DFT results

Q: What does PET-OMat-S (machine-learned potential) give for La2Nb3Rh4Ta (C222, orthorhombic)?
A: The volume is 21.4 Å³/atom.

Task: estimate the r2SCAN+D3(BJ) result for Ga2In2STe3 (Pm, monoclinic).
Answer: hole mass (harmonic mean over directions) 0.390 m_e and highest zone-centre vibration of the computed cell 273.4 cm⁻¹

Q: What does LAK give for CdMgS2 (P-4m2, tetragonal)?
A: The volume is 24.6 Å³/atom.

Task: estimate the HSE06+D3(BJ) result for HfS6Se4Sn4 (P3m1, trigonal).
Answer: calculated smallest direct gap 1.743 eV

Task: estimate the PBEsol result for Au7CuPd (P312, trigonal).
Answer: volume 16.2 Å³/atom

Task: estimate the r2SCAN result for CaCl4CsRb (I4mm, tetragonal) (-2.4% (001) biaxial strain).
Answer: strain normal to the (001) plane 1.189 %

Task: estimate the SCAN+rVV10 result for Au2TiAl (Fm-3m) (on the lattice of Zr2TiAl).
Answer: calculated band gap 0.00 eV

Task: estimate the MACE-MPA-0 (machine-learned potential) result for TaIrCo (P63/mmc).
Answer: shear modulus (Hill average) 133.1 GPa, Young's modulus (Hill average) 350.6 GPa, elastic constant C11 508.1 GPa, elastic constant C12 254.7 GPa, elastic constant C13 188.0 GPa and elastic constant C33 598.8 GPa

Q: What does r2SCAN give for AlGeNi (F-43m, cubic)?
A: The lattice constant a is 5.590 Å, the density is 6.019 g/cm³, the mean distance to the nearest neighbour is 2.421 Å, the shortest distance from Ni to its first shell of neighbours is 2.421 Å and the longest distance from Ni to its first shell of neighbours is 2.421 Å.

Task: estimate the MACE-MPA-0 (machine-learned potential) result for cubic double perovskite AlNbO6Sr2 (+1% biaxial strain in (110), no Poisson relaxation).
Answer: energy relative to the unstrained cell 2.904 meV/atom and mean in-plane stress, positive in tension 3.719 GPa

Task: estimate the PBEsol result for VPt5 (Cmmm).
Answer: magnetic moment 0.09 μB/atom

Q: What does PBEsol+D3(BJ)+U give for Ca2EuIn3La3Zn3 (Imm2, orthorhombic)?
A: The density of states within about 0.4 eV of the Fermi level is 0.674 states/eV per atom, the spin polarisation near the Fermi level is 5.08 % and the largest spin moment on one atom is 6.757 μB.

Q: What does optB86b-vdW give for Cd3Hg2S5 (R3m, rhombohedral) (under uniaxial strain of -3% in the [0001] direction)?
A: The calculated smallest direct gap is 0.171 eV.

Task: estimate the PBEsol result for BaCdIn3 (I-4m2, tetragonal).
Answer: density 6.965 g/cm³, mean distance to the nearest neighbour 3.030 Å, lattice constant a 4.813 Å, lattice constant c 12.23 Å and mean distance from the Cd site to its 4 nearest neighbours 2.918 Å

Task: estimate the PBEsol result for Ca6O8Sn (Fm-3m, cubic) (pressure: 1.5 GPa).
Answer: lowest optical phonon at the zone centre (negative if imaginary) 127.9 cm⁻¹, mean lattice thermal conductivity at 300 K 8.923 W/(m K) and mean lattice thermal conductivity at 300 K with a single isotope of each element 9.043 W/(m K)

Q: What does BLYP give for Cu2MgSeSiTe3 (Cm, monoclinic) (+2.25% (001) biaxial strain)?
A: The energy relative to the unstrained cell is 4.987 meV/atom and the mean in-plane stress, positive in tension is 1.234 GPa.

Q: What does r2SCAN give for Ba3Al3Ge2SbO14 (P321)?
A: The static dielectric constant is 9.3.

Task: estimate the PET-MAD-S 1.6 (machine-learned potential) result for F6HgLiNa (P312, trigonal).
Answer: lowest optical phonon at the zone centre (negative if imaginary) 108.7 cm⁻¹

Task: estimate the r2SCAN result for BaMg3Se4 (Pm-3m, cubic) (remark: doubtful: the cell and its end members may not have kept one structure).
Answer: energy of mixing from MgSe and BaSe in the Fm-3m structure 318.9 meV/atom

Q: What does MEAM (force field) give for MnFe7 (Fm-3m)?
A: The longitudinal speed of sound in a polycrystal is 5.412 km/s, the transverse speed of sound in a polycrystal is 2.415 km/s and the elastic Debye temperature is 355.9 K.

Q: What does HSEsol give for gamma-FeSi2 (+1% biaxial strain in (111), no Poisson relaxation)?
A: The calculated band gap is 0.00 eV.
As measured, unstrained FeSi2 (Cmce) has a band gap of 0.87 eV (direct, optical absorption).

Q: What does vdW-DF-cx give for AgIrSi2Zn4 (P-6m2, hexagonal)?
A: The calculated band gap is 0.00 eV.

Q: What does r2SCAN give for pyrite-type O2Os?
A: The density of states within about 0.4 eV of the Fermi level is 0.496 states/eV per atom, the shear modulus (Hill average) is 167.3 GPa, the Young's modulus (Hill average) is 431.5 GPa, the elastic constant C11 is 522.9 GPa, the elastic constant C12 is 251.4 GPa and the elastic constant C44 is 192.4 GPa.

Task: estimate the r2SCAN result for AsMg2P7 (P1, triclinic) (+2% biaxial strain in (001), no Poisson relaxation).
Answer: lowest optical phonon at the zone centre (negative if imaginary) 92.92 cm⁻¹

Q: What does OFR2 give for CsF6RbTe (P3, trigonal)?
A: The volume is 18.2 Å³/atom.

Q: What does PBEsol give for orthorhombic B2Os (+2% biaxial strain in (001), no Poisson relaxation)?
A: The resistivity at 300 K is 32.8 μΩ cm.
Experimentally, unstrained B2Os (orthorhombic, Pmmn) has a resistivity of 36 μΩ cm (ceramic, 300 K, four-probe ac resistivity).

Q: What does rigid-ion Morse (force field) give for AlCuO6Sn2 (R3, rhombohedral) (pressure: 16 GPa)?
A: The volume is 9.6 Å³/atom.

Task: estimate the HISS result for Al4N3P (Pm, monoclinic) (-1.5% (001) biaxial strain).
Answer: calculated smallest direct gap 2.007 eV, energy relative to the unstrained cell 5.791 meV/atom and mean in-plane stress, positive in tension -5.087 GPa

Q: What does PET-OMAD-S (machine-learned potential) give for CNVW (Pmn2_1, orthorhombic)?
A: The shear modulus (Hill average) is 236.2 GPa, the Young's modulus (Hill average) is 574.3 GPa, the Poisson's ratio (Hill average) is 0.216, the longitudinal speed of sound in a polycrystal is 7.528 km/s, the transverse speed of sound in a polycrystal is 4.532 km/s and the elastic Debye temperature is 706.7 K.

Q: What does HSE06 give for Al2CuPdZr2 (C2/m, monoclinic)?
A: The magnetic moment is 0.36 μB/atom.

Task: estimate the PBEsol result for KNa4CuO2Se (P4/mmm).
Answer: static dielectric constant 8.1

Task: estimate the r2SCAN+SOC result for GeNb2Si3W2 (Pm, monoclinic).
Answer: volume 15.7 Å³/atom